Computed values

HSE06 gives Pt5SSe4Te5 (P3m1) a density of states within about 0.4 eV of the Fermi level of 0.289 states/eV per atom.
MS0 predicts that Ge_{Al} in AlRhY4 (F-43m) (1 in 4) has a density of states within about 0.4 eV of the Fermi level of 0.762 states/eV per atom.
LDA predicts that Ga_{Zn} in ZnSc2Mg (P4mm) (1 in 8) has a density of states within about 0.4 eV of the Fermi level of 0.980 states/eV per atom.
r2SCAN predicts that v_{V}^{×} (next to 7 V and 1 Zn) in ZnV7 (R-3m) (32-atom cell) has a density of states within about 0.4 eV of the Fermi level of 1.162 states/eV per atom.
BEEF-vdW gives Si_{Sb} in SnSb3 (R-3m) (1 in 24) a density of states within about 0.4 eV of the Fermi level of 0.359 states/eV per atom.
In the lab, CaFeO3 (Pnma) shows an ordered moment of 3.5 μB (for Fe, the larger of two Fe moments, in a spiral model, at 15 K, by neutron diffraction, on a powder). r2SCAN predicts that CaFeO3 (Pnma) has a density of states within about 0.4 eV of the Fermi level of 0.174 states/eV per atom, a spin polarisation near the Fermi level of 6.80 % and a largest spin moment on one atom of 3.265 μB.
r2SCAN gives FeVTa6 (I4/mmm) a density of states within about 0.4 eV of the Fermi level of 0.980 states/eV per atom.
LDA gives PbSn3ZnNi2 (Cm) a density of states within about 0.4 eV of the Fermi level of 0.414 states/eV per atom.